Computed values

lithium vanadium disulfide [P31m] was studied in r2SCAN+rVV10 (remark: the magnetic order is undecided), where its net moment equals 0.17 μB per atom.
The (1 0 1) surface plane of Cu2SCl [I-42d] was studied in r²SCAN, where its surface energy equals 0.33 J/m².
The (1 1 0) surface plane of CsKNaAlH2F4 [I-4m2] was studied in r2SCAN+rVV10, where its surface energy equals 0.46 J/m².
Within HSE06 with spin-orbit coupling where it matters, averaged at 300 K, over all directions, Cd2TeS [P-4m2] is found to have a mean hole mass in HSE06 of 0.40 mₑ.
Within r²SCAN, Mn7Ni4Al5 [P4mm] is found to have an energy of formation of -0.37 eV per atom.
W3MoTe2Se6 [R3m] was studied in r2SCAN+rVV10, where its volume equals 22.1 Å³ per atom.
Within r²SCAN, samarium tantalate [P2/c] is found to have an energy of formation of -3.54 eV per atom.
As2TeO8 [C2/m] was studied in vdW-DF3-opt2, where its energy of formation equals -0.91 eV per atom.
Within HSE, Cu2TiSe3 [C2/m] is found to have a net moment of 0.00 μB per atom.
Within r²SCAN, Rb2KAg9Au6 [Cmmm] is found to have a shear modulus of 26 GPa and a Young's modulus of 69 GPa.
Within PBEsol, with the gap widened to HSE06's, LiTaIrGa [F-43m] (carriers: electrons) is found to have an electronic permittivity with the gap widened to HSE06's of 16.7 and a static permittivity with the gap widened to HSE06's of 28.3.
Within r²SCAN, Sr3PbO [P63/mmc] is found to have a net moment of 0.00 μB per atom.
AlB2-type calcium disilicide [P6/mmm] was studied in r²SCAN, where its net moment equals 0.00 μB per atom.
As measured, LiAlO2 (P41212) has a thermal conductivity of 13.5 W/(m K) (300 K, experimental value quoted from Ortiz et al.). Within r²SCAN, α-lithium aluminate [R-3m] (temperature: 300) is found to have a lattice thermal conductivity in its best direction at 300 K by the Boltzmann equation in r2SCAN of 30.59 W/(m K), a mean lattice thermal conductivity with one isotope of each element at 300 K by the Boltzmann equation in r2SCAN of 25.02 W/(m K), a share of the heat-carrying phonons' scattering that is by four-phonon collisions at 300 K by the Boltzmann equation in r2SCAN of 15.0 %, a free path beyond which half of the heat is carried at 300 K by the Boltzmann equation in r2SCAN of 15.9 nm, a lattice thermal conductivity along a at 300 K by the Boltzmann equation in r2SCAN of 30.59 W/(m K) and a lattice thermal conductivity along b at 300 K by the Boltzmann equation in r2SCAN of 30.59 W/(m K).
Pd5AuGe [P4/mmm] was studied in r2SCAN, intrinsic part, bands filled at 300 K, where its spin Hall conductivity in r2SCAN equals 458 ħ/e S/cm and its spin Hall conductivity in r2SCAN with the spin along its own flow equals 2 ħ/e S/cm.
Within r2SCAN+rVV10, SrMgI4 [Pnma] is found to have a volume of 43.9 Å³ per atom.